First-principles data

At the PBEsol level, ZrTaAlC (zirconium tantalum aluminum carbide) (space group P-6m2, #187) shows a lowest Γ-point phonon frequency excluding acoustic modes (imaginary reported as negative) of 65.71 cm^-1, an ab-plane electron-phonon resistivity at 300 K of 30.91 micro-ohm cm, a c-axis resistivity due to electron-phonon scattering at 300 K of 46.51 micro-ohm cm, an electron-phonon coupling constant λ of 0.413 and an electron mean free path at 300 K of 6.163 nm. According to PBEsol, In7P2As2Sb3 (space group I-4m2, #119) has a lowest Γ-point phonon frequency excluding acoustic modes (imaginary reported as negative) of 29.49 cm^-1, an average lattice thermal conductivity at 300 K of 7.805 W/m-K and an isotropic average of the lattice thermal conductivity tensor at 300 K in the absence of isotopic disorder of 7.825 W/m-K. According to HSE06, the Zr-Ag-Al compound ZrAgAl (space group P-6m2, #187) (-0.75% uniaxial strain along [0001]) has a lowest Γ-point phonon frequency excluding acoustic modes (imaginary reported as negative) of 110.7 cm^-1. According to Tersoff (force field), SiGe9 (space group I-4m2, #119) (-1.6% uniaxial strain along [110]) has a lowest Γ-point phonon frequency excluding acoustic modes (imaginary reported as negative) of 81.12 cm^-1. At the r2SCAN level, GaAlAsSb (space group P3m1) shows a lowest Γ-point phonon frequency excluding acoustic modes (imaginary reported as negative) of 42.22 cm^-1, an average lattice thermal conductivity at 300 K of 21.08 W/m-K, a κ_lat ⊥ c at 300 K of 24.84 W/m-K, a lattice thermal conductivity κL along c at 300 K of 13.56 W/m-K and an isotropic average of the lattice thermal conductivity tensor at 300 K in the absence of isotopic disorder of 21.44 W/m-K. At the MACE-MPA-0 (machine-learned potential) level, Ag2ZnSiS3Se (space group Cm, #8) (on the lattice of Ag2CdSiS3Se) shows a lowest Γ-point phonon frequency excluding acoustic modes (imaginary reported as negative) of 44.34 cm^-1. According to PBEsol, w-BN (-1.5% uniaxial strain along [11-20]) has a lowest Γ-point phonon frequency excluding acoustic modes (imaginary reported as negative) of 467.9 cm^-1, an average lattice thermal conductivity at 300 K of 759.8 W/m-K, a κ_lat ⊥ c at 300 K of 781.4 W/m-K, a lattice thermal conductivity κL along c at 300 K of 716.4 W/m-K and an isotropic average of the lattice thermal conductivity tensor at 300 K in the absence of isotopic disorder of 1412 W/m-K. When unstrained BN (P63/mmc) is measured, the thermal conductivity is 420 W/(m K) (in the basal plane, 295 K, time-domain thermoreflectance). When unstrained BN (hexagonal, P63/mmc) is measured, the thermal conductivity is 1.7 W/(m K) (polycrystal, along c, 298 K, pyrolytic BN, textured). When unstrained BN (zincblende, F-43m) is measured, the thermal conductivity is 7.4 W/(cm K). According to PET-OMat-S (machine-learned potential), antiperovskite Co3InN has a lowest Γ-point phonon frequency excluding acoustic modes (imaginary reported as negative) of 160.4 cm^-1.